Calculated properties

SrAu2Zn2 (Cmme, no. 67), silver on the zinc site (4-fold site), 1 in 12
functional: SG4
substitutional energy: 0.38 eV

In2Al5P2As5 (R3m, no. 160), sulfur on the arsenic site (site 1 of 5), 1 in 20
functional: LDA
remark: doubtful: it includes the strain energy of another functional's geometry
substitutional energy: -0.07 eV

AgAl (P63/m, no. 176)
functional: r2SCAN
atomic volume: 17.9 Å^3/atom
experimental value: AgAl (R-3m): volume = 17.18 Å³/atom (diffraction)

KLiSe (P4/nmm, no. 129)
functional: vdW-DF
atomic volume: 25.9 Å^3/atom
experimental value: volume = 24.62 Å³/atom (diffraction)

cubic hafnium(IV) nitride (I-43d, no. 220), palladium on the hafnium site, 4.17% Pd
functional: vdW-DF-cx
remark: doubtful: the moment doesn't fit the electron count, so bands are partly filled on this k-mesh
total magnetic moment per cell: 0.694 μ_B
maximum spin magnetic moment on a single atom: 0.240 μ_B

Cu3P2O8 (R3, no. 146), antimony on the phosphorus site (site 2 of 2), 1 in 4
functional: r2SCAN
remark: not the ground state
total magnetic moment per cell: 6 μ_B
maximum spin magnetic moment on a single atom: 0.698 μ_B

CrPt2Al4 (C2/m, no. 12), germanium on the aluminum site (11-fold site), 1 in 24
functional: r2SCAN
remark: doubtful: it includes the strain energy of another functional's geometry
substitutional energy: 1.44 eV

GaAl3PSb3 (R3m)
functional: HSEsol
near-Fermi-level density of states (DOS, window half-width ≈ 0.4 eV): 0.033 states/eV per atom

WC-type niobium mononitride (P-6m2, no. 187), gold on the niobium site, 1 in 27
functional: r2SCAN
lattice parameter a: 2.963 Å
c-axis lattice parameter: 2.873 Å
mean dopant–neighbour distance over the 6 closest atoms: 2.430 Å
change in average atomic volume: 0.571 %

hcp erbium metal(10-10) surface, 6.1 Å film
functional: PBEsol
remark: doubtful
near-Fermi-level density of states (DOS, window half-width ≈ 0.2 eV): 8.212 states/eV per atom

YSc4InN6 (P3m1, no. 156), neutral nitrogen vacancy (site 6 of 6), 36-atom cell, from the pure elements
functional: PET-MAD-S 1.6+D3(BJ) (machine-learned potential)
E_form: 2.51 eV

BaSr3Sb2O (I4mm, no. 107)
functional: HLE16
average high-frequency dielectric constant: 6.925
long-wavelength index of refraction (isotropic average): 2.631

Sr2Pd(001) surface (Pnma, no. 62), 9.6 Å film
functional: PBEsol
work function Φ: 2.41 eV

SrAgCu (P-6m2), (11-20) surface, 6.7 Å film
functional: HSE06
remark: doubtful: it includes the strain energy of another functional's geometry
surface formation energy: 0.70 J/m²

HfTaNb (P3m1), V substituting for Nb, 1 in 9
functional: MS1
remark: doubtful: it includes the strain energy of another functional's geometry
substitutional energy: 0.28 eV

ScAu2Al (Fm-3m, no. 225), lead on the aluminum site, 1 in 8
functional: PBEsol
near-Fermi-level density of states (DOS, window half-width ≈ 0.4 eV): 0.388 states/eV per atom